Simulation summary

Measurements on unstrained CdGeP2 (chalcopyrite, I-42d) find a band gap of 1.72 eV (298 K, direct). At the HSE06 level, chalcopyrite CdGeP2 (space group I-42d, no. 122) (ε_biax = +1.6% in the (110) plane) shows a computed direct band gap of 1.580 eV, a median ħω of optical transitions of 4.740 eV, an energy relative to the unstrained structure of 5.026 meV atom⁻¹ and an average in-plane stress (tensile positive) of 2.280 GPa.

At the PBEsol level, Au5LaS4 (space group P-1, no. 2) shows a computed direct band gap of 0.892 eV.

According to PBEsol, MgSe6Zn5 (space group P-62m, no. 189) (remark: doubtful: the gap is so narrow that the bands may be crossed or inverted) has a computed direct band gap of 0.054 eV.

At the CAM-B3LYP level, ZnCdSe4 (space group P21/c) (+6.75% shear strain between [001] and [010]) shows a computed direct band gap of 4.532 eV.

According to PBE0, BaP (space group P-6m2, no. 187) has a computed direct band gap of 2.005 eV.

According to PBE0, C6H11NSe5 (space group P1, no. 1) has a computed direct band gap of 3.095 eV.

At the r2SCAN+D3(BJ) level, C12H14Cl2N2O8 (space group P-1, no. 2) shows a computed direct band gap of 3.600 eV.

In experiments on unstrained OPb (P4/nmm), the smallest direct gap is 2.84 eV (300 K, optical absorption). At the MN15 level, alpha-OPb (uniaxially strained by +2% along [100], zero transverse strain) shows a computed direct band gap of 4.615 eV.

According to r²SCAN, AgAuLa2O4 (space group P-1, no. 2) (-1% axial strain in the [010] direction) has a computed direct band gap of 2.074 eV.

At the HSE06 level, MgZn6Te7 (space group R3m) (+0.75% biaxial strain in the (11-20) plane) shows a computed direct band gap of 2.183 eV.

According to HSE06+D3, C3H3BrO2 (space group Cmc21, no. 36) (at a pressure of 1 GPa) has a computed direct band gap of 4.144 eV and a median ħω of optical transitions of 10.48 eV.

According to GW (G0W0 from PBEsol), ordered Sn0.5Ge0.5Se (space group Pmn21, no. 31) has a computed direct band gap of 1.220 eV.

According to DD-PBE0, BMg2N3Zn (space group P63/mmc, no. 194) (ε_biax = -2.25% in the (0001) plane) has a computed direct band gap of 2.529 eV.

According to HSE06+D3, CH4N2Se (space group Pmc21, no. 26) (at a pressure of 1 GPa) has a computed direct band gap of 3.928 eV.

At the HSE06+D3 level, SSe2 (space group P1, no. 1) (ε_biax = -2.4% in the (001) plane) shows a computed direct band gap of 2.392 eV, a direction-averaged hole mass mh (harmonic mean) of 1.339 m_0, an energy relative to the unstrained structure of 1.570 meV atom⁻¹ and an average in-plane stress (tensile positive) of -0.256 GPa.

At the r2SCAN+rVV10 level, GeSeTe (space group P1, no. 1) shows a computed direct band gap of 0.356 eV.